DFT results

DFT-LDA gives Tl<sub>3</sub>SbS<sub>3</sub> [R3m, no. 160] a theoretical VBM–CBM gap of 1.1 eV. In experiments on it, the band gap is 1.8 eV.
TASK gives rock-salt silver(I) chloride [Fm-3m, no. 225] (biaxially strained by +0.5% in the (001) plane) a theoretical VBM–CBM gap of 2.4 eV. Experiment gives unstrained AgCl (rock-salt, Fm-3m) a band gap of 3.2 eV (300 K, indirect).
HSE06@PBE predicts that HfBaN<sub>2</sub> [R3m, no. 160] has a theoretical VBM–CBM gap of 2.7 eV. As measured, HfBaN2 (P4/nmm) has a band gap of 2.17 eV (polycrystal, optical absorption edge).
DFT (PBE) gives Ba2ZrTiO6 [P4/mmm] a theoretical VBM–CBM gap of 2.2 eV. As measured, Ba2ZrTiO6 (alloy, Pm-3m) has a band gap of 3.3 eV (diffuse reflectance).
HSE06 hybrid DFT predicts that ordered Ge<sub>0.25</sub>Si<sub>0.75</sub>O<sub>2</sub> [Immm, no. 71] (-4.5% [010] uniaxial strain) has a theoretical VBM–CBM gap of 6.1 eV.
revPBE predicts that BiIn<sub>2</sub>Ag<sub>2</sub> [P3m1, no. 156] has a theoretical VBM–CBM gap of 0.0 eV.
DFT (PBEsol) predicts that GaScMgO<sub>4</sub> [R3m, no. 160] (+1% [0001] uniaxial strain) has a theoretical VBM–CBM gap of 3.2 eV.
r2SCAN meta-GGA gives wurtzite gallium(III) phosphide [P6<sub>3</sub>mc, no. 186] (-2.4% [0001] uniaxial strain, lateral dimensions fixed) a theoretical VBM–CBM gap of 1.6 eV. As measured, GaP (P63mc) has a band gap of 2.19 eV (nanostructure, film, 10 K, photoluminescence excitation).
DFT (PBE) gives PtAu<sub>2</sub>Ag [F-43m, no. 216] a theoretical VBM–CBM gap of 0.0 eV.
PBE0 gives monoclinic Ca4PTaS8 [C2/m] a theoretical VBM–CBM gap of 0.7 eV.
LAK gives ordered Ta<sub>0.5</sub>Nb<sub>0.5</sub>P [Imm2, no. 44] (biaxially strained by -1% in the (001) plane) a theoretical VBM–CBM gap of 0.0 eV.
DFT (PBE) predicts that AlInO<sub>3</sub> [P6<sub>3</sub>/mmc, no. 194] has a theoretical VBM–CBM gap of 2.4 eV.
HSE06@PBE predicts that NbTaAg<sub>2</sub>O<sub>6</sub> [R3, no. 146] (biaxially strained by +1% in the (0001) plane) has a theoretical VBM–CBM gap of 3.7 eV.
r2SCAN meta-GGA predicts that MnCdSe<sub>2</sub> [Cm, no. 8] (+0.75% [001] uniaxial strain) has a theoretical VBM–CBM gap of 1.5 eV.
PBE0@PBE predicts that LiCaAlF6 [P-31m] has a theoretical VBM–CBM gap of 5.3 eV. Measurements on LiCaAlF6 (Li2ZrF6 type, P-31c) find a band gap of 12.65 eV.
HSE06@PBE predicts that Cd<sub>3</sub>ZnBe<sub>2</sub>S<sub>6</sub> [P1, no. 1] has a theoretical VBM–CBM gap of 3.0 eV.
DFT (PBEsol) gives Ru<sub>3</sub>IrO<sub>8</sub> [Cmmm, no. 65] a theoretical VBM–CBM gap of 0.0 eV.
DFT (PBE) predicts that Pb<sub>3</sub>Ge<sub>2</sub>Se<sub>5</sub> [R-3m, no. 166] (pressurized to 1 GPa) has a theoretical VBM–CBM gap of 0.0 eV. Measurements on Pb0.6Ge0.4Se (alloy, Fm-3m) at ambient pressure find a band gap of 0.4 eV (295 K, optical absorption edge).
DFT (PBEsol) gives Hf3Ti3CN5 [P2/m] a theoretical VBM–CBM gap of 0.0 eV.
DFT (PBEsol) gives CoTiSi [P-62m, no. 189] (biaxially strained by -4.5% in the (0001) plane) a theoretical VBM–CBM gap of 0.0 eV.
PBE0 predicts that Sr2NiWO6 [I4/m] (remark: not the ground state) has a theoretical VBM–CBM gap of 4.7 eV. In the lab, it shows a band gap of 3.17 eV (powder, diffuse reflectance).
HSE06@PBE gives SnSi<sub>2</sub>O<sub>6</sub> [C2, no. 5] a theoretical VBM–CBM gap of 5.1 eV.
r2SCAN meta-GGA gives Al<sub>2</sub>In<sub>2</sub>As<sub>2</sub>SbP [Pm, no. 6] (biaxially strained by +1% in the (100) plane) a theoretical VBM–CBM gap of 0.7 eV.
PW91 gives scandium mononitride [Fm-3m, no. 225] (in the unit cell of InN) (remark: doubtful: the gap is so narrow that the bands may be crossed or inverted) a theoretical VBM–CBM gap of 0.1 eV. Experimentally, unstrained ScN (Fm-3m) has a band gap of 0.9 eV.